Simulation summary

Q: What does DFT (r2SCAN) give for NbS<sub>2</sub> [P-3m1, trigonal]?
A: The mean atomic volume is 20.4 A^3/atom.

Q: What does DFT (r2SCAN) give for ordered LaOBr<sub>0.25</sub>Cl<sub>0.75</sub> [P4mm, tetragonal]?
A: The mean atomic volume is 20.2 A^3/atom.

Q: What does r²SCAN+rVV10 give for AlTi<sub>2</sub>C MAX phase?
A: The mean atomic volume is 13.8 A^3/atom.

Q: What does DFT (r2SCAN) give for La3ZrO [Pm-3m] (no spin)?
A: The mean atomic volume is 26.4 A^3/atom.

Q: What does DFT (r2SCAN) give for Sn<sub>2</sub>SbSF<sub>5</sub> [Pm, monoclinic]?
A: The mean atomic volume is 21.3 A^3/atom.

Q: What does r²SCAN+D4 give for ScSI [Pmmn, orthorhombic]?
A: The mean atomic volume is 30.0 A^3/atom.

Task: estimate the r²SCAN+rVV10 result for Ba2CaI3Br3 [P-62m].
Answer: mean atomic volume 34.2 A^3/atom

Q: What does DFT (r2SCAN) give for SnAgCa [P6<sub>3</sub>mc, hexagonal]?
A: The mean atomic volume is 24.5 A^3/atom.

Task: estimate the r²SCAN+rVV10 result for Ti<sub>2</sub>CaO<sub>4</sub> [C2/m, monoclinic].
Answer: mean atomic volume 12.0 A^3/atom
In experiments on Ti2CaO4 (Cmcm), the volume is 10.87 Å³/atom (diffraction).

Task: estimate the DFT (PBE) result for BeRu<sub>2</sub>Mo [Fm-3m, cubic].
Answer: mean atomic volume 13.2 A^3/atom

Q: What does DFT (PBE) give for Zr<sub>2</sub>BTe [P6<sub>3</sub>/mmc, hexagonal]?
A: The mean atomic volume is 19.3 A^3/atom.

Q: What does hybrid DFT (HSE06) give for ZB GaAs?
A: The mean atomic volume is 22.9 A^3/atom.
Experiment gives it a volume of 22.59 Å³/atom (diffraction).